Simulation summary

Formula	Space group	System	Method	Remark	Result	lab value
VSnS2Se2	Pm	P substituting for Se (site 1 of 4), 25% P	LDA	-	density of states within about 0.4 eV of the Fermi energy 0.584 states/eV per atom; spin polarization near the Fermi level 52.87 %; total spin moment per cell 2.654 Bohr magnetons; highest spin magnetic moment among all atomic sites 1.461 Bohr magnetons	-
Ga2Ti2O7	P21/c	-	HSE06	-	calculated largest gap near E_F 5.210 eV; calculated electronic gap between occupied and empty levels 5.210 eV	-
Y5InTe4	-	(001) film, about 9 Å thick (on the ordered crystal's own axes), with Tl for the outermost In	BEEF-vdW	-	density of states within about 0.2 eV of the Fermi energy 0.440 states/eV per atom	-
Ru₂B₃	P6₃/mmc	Os substituting for Ru, 1 in every 16 substituted	r2SCAN+SOC	doubtful: it includes the strain energy of another functional's geometry	substitution energy E_sub 0.21 eV	-
Ca₂MnBr₆	C2/m	ultrathin sheet, 1-layer	r2SCAN+rVV10	-	ionization potential (IP) 6.82 eV	-
Sn₄TeS₇	P3m1	ultrathin sheet, number of layers: 2	rVV10	-	cleaving energy 0.38 J/m^2	-
AgCdInS3	Cm	(010) surface, 8.1 Å film	HSE06	-	mean nearest-neighbour (NN) spacing 2.451 angstrom; slab thickness d between the centres of the outermost atoms 6.868 angstrom; minimum distance between any two atoms 2.382 angstrom	-
Sb₆S₂Te₇	C2/m	-	PBEsol	-	ΔH_f -0.13 eV per atom	-
IrCo₃Al₄	P4/mmm	neutral Al on the Co site (site 3 of 3), 32 atoms per supercell	PBEsol	-	spin polarization near the Fermi level 1.90 %; total spin moment per cell 0.432 Bohr magnetons; highest spin magnetic moment among all atomic sites 0.122 Bohr magnetons	-
W₄Ir₅Zn	P4/mmm	(101) face, t_film = 11.0 Å	PBEsol	-	E_vac − E_F 4.58 eV	-
Ga₅N₂As₂Sb	R3m	Ge substituting for As (site 1 of 2), 1 in every 8 substituted	MS1	doubtful: the moment doesn't fit the electron count, so bands are partly filled on this k-mesh	total spin moment per cell 0.558 Bohr magnetons; highest spin magnetic moment among all atomic sites 0.126 Bohr magnetons	-
Mg₂Cd₃S₃Te₂	Cm	neutral H at an interstitial site, 30-site supercell, all Δμ = 0 relative to the elemental phases	vdW-DF3-opt2	doubtful: it includes the strain energy of another functional's geometry	energy of formation 0.87 eV	-
PtZn3	Pm-3m	-	rev-vdW-DF2	-	density of states within about 0.4 eV of the Fermi energy 0.299 states/eV per atom	-
alpha-SnO	P4/nmm	Mn substituting for Sn, 1 in every 16 substituted	r2SCAN+rVV10	-	substitution energy E_sub -0.38 eV	-
Sc₂MnFeCGe₂	Cm	(010) face, t_film = 7.3 Å	BLYP	-	magnetization M 0.33 μB per atom	-
α-Ge₃N₄	-	Ta substituting for Ge (site 2 of 2), 1 in every 12 substituted	r²SCAN	-	lattice constant a 8.331 angstrom; length of lattice vector c 5.999 angstrom; mean distance between the dopant and its 4 nearest neighbours 1.948 angstrom; lattice volume change on a per-atom basis 3.550 %	-
Pt2Mg3	C2/m	-	r²SCAN	-	mean atomic volume 18.4 Å^3/atom	-
CoPt₂Ni₃	P3m1	(11-20) face, t_film = 3.9 Å	r²SCAN	-	E_vac − E_F 4.70 eV	-
Sr2CuAu3Sn4	P1	-	r²SCAN	-	theoretical density 8.766 g/cm3; mean nearest-neighbour (NN) spacing 2.820 angstrom; lattice constant a 6.131 angstrom; b 6.619 angstrom; length of lattice vector c 6.802 angstrom; average distance from Cu to its 6 nearest neighbors 2.704 angstrom	-
TaAl2	Pnma	Zr substituting for Ta, 1 in 8	optB86b-vdW	doubtful: it includes the strain energy of another functional's geometry	substitution energy E_sub -0.67 eV	-
tetragonal rutile VO₂	-	(101) face, t_film = 7.2 Å	WC	-	E_vac − E_F 4.81 eV	VO2 (P21/c): work function = 4.81 eV
melanothallite (Cu₂OCl₂)	-	S substituting for O, 1 in every 6 substituted	PBEsol	-	density of states within about 0.4 eV of the Fermi energy 0.639 states/eV per atom	-
AlNbO₄	F-43m	neutral Nb vacancy, 24-site supercell, all Δμ = 0 relative to the elemental phases	PET-OMat-S (machine-learned potential)	-	energy of formation 18.66 eV	-
Ag4Sn2Se5	R-3m	(10-11) surface, 7.2 Å film	BLYP	doubtful: it includes the strain energy of another functional's geometry	surface formation energy 0.06 J/m^2	-
GdSi	-	film with its surfaces parallel to the (010) planes, thickness ~8 Å, La replacing the outermost Gd atoms	HSE06	-	calculated E_gap 0.00 eV	-
Pt2Al3	P-3m1	W substituting for Pt, 1 in 18	PBEsol	-	density of states within about 0.4 eV of the Fermi energy 0.297 states/eV per atom	-
CdHg₂Te₃	F222	(110) face, t_film = 9.0 Å	PBEsol	-	calculated E_gap 0.00 eV	-
In₄AlAs₃Sb₂	R3m	(11-20) face, t_film = 6.5 Å	PET-OMat-S (machine-learned potential)	-	surface formation energy 0.40 J/m^2	-
InGaZnO4	R3m	Zr substituting for Ga, 1 in 4	PBEsol	-	calculated largest gap near E_F 1.257 eV; calculated electronic gap between occupied and empty levels 0.000 eV	undoped InGaZnO4 (R-3m): band gap = 3.27 eV (powder, optical gap)
PdCrO₄	I4₁md	vanadium substituting for Cr, 1 in every 4 substituted	r²SCAN	doubtful	substitution energy E_sub -1.68 eV	-
Ti₃TaIn₂C₂	P3m1	(11-20) face, t_film = 6.2 Å	HSE06	-	calculated E_gap 0.00 eV	-
Sn₂SiGeO₈	I-4m2	-	LDA	-	mean atomic volume 10.8 Å^3/atom	-